r2SCAN+rVV10 gives orthorhombic Ta₂O₅ (Pmm2, No. 25) (-1% biaxial strain in the (001) plane) a mean electron mass of 0.59 m_e.
PBEsol predicts that tetragonal ordered Hf₀.₂₅Ti₀.₇₅S₂ (P-4m2, No. 115) (remark: doubtful: it includes the strain energy of another functional's geometry) has an energy of formation of -1.09 eV/atom.
r2SCAN+rVV10 gives trigonal BiSbTe₂ (P3m1, No. 156) (-3.6% biaxial strain in the (0001) plane) a calculated band gap of 0.00 eV.
optB88-vdW predicts that monoclinic FePt₃B₄ (Pm, No. 6) (remark: doubtful: it includes the strain energy of another functional's geometry) has an energy of formation of 0.05 eV/atom.
PBEsol predicts that rhombohedral ordered Ga₀.₅Al₁.₅O₃ (R-3, No. 148) (+3% uniaxial strain along [0001]) has an energy relative to the unstrained cell of 7.217 meV/atom and a uniaxial stress, positive in tension of 8.414 GPa.
PBE gives hexagonal Zr₃Si₃N₈ (P-6, No. 174) a calculated band gap of 2.10 eV.
PBE predicts that 4H-Cu (P63/mmc) has a density of states within about 0.2 eV of the Fermi level of 0.314 states/eV per atom.
PBE gives CdSnN2 (R3m) a density of states within about 0.2 eV of the Fermi level of 0.169 states/eV per atom and a mean Fermi velocity of 1.945 10⁵ m/s.
SevenNet-0 (machine-learned potential) gives rhombohedral ZnPbSSe (R3m, No. 160) (remark: doubtful: it relaxed to a cell whose proportions differ from the given one's by over 8%) an energy of formation of -0.50 eV/atom.
r2SCAN gives B20 MnSi (remark: doubtful: the run may have ended in a false, metastable or unconverged electronic or spin state) a density of states within about 0.2 eV of the Fermi level of 0.522 states/eV per atom, a spin polarisation near the Fermi level of 7.45 % and a largest spin moment on one atom of 2.061 μB. When it is measured, the ordered moment is 0.4 μB (for Mn, roughly, in the limit of 0 K).
PBE gives monoclinic CoFe₃B₄ (Pm, No. 6) (-3.6% biaxial strain in the (010) plane) a density of states within about 0.2 eV of the Fermi level of 0.747 states/eV per atom, a spin polarisation near the Fermi level of -75.52 %, a largest spin moment on one atom of 1.084 μB, an energy relative to the unstrained cell of 25.01 meV/atom and a mean in-plane stress, positive in tension of -12.47 GPa.
PET-OMat-S (machine-learned potential) gives tetragonal Ca₂MgNiO₆ (P4/mmm, No. 123) an elastic constant C44 of 3.06 GPa.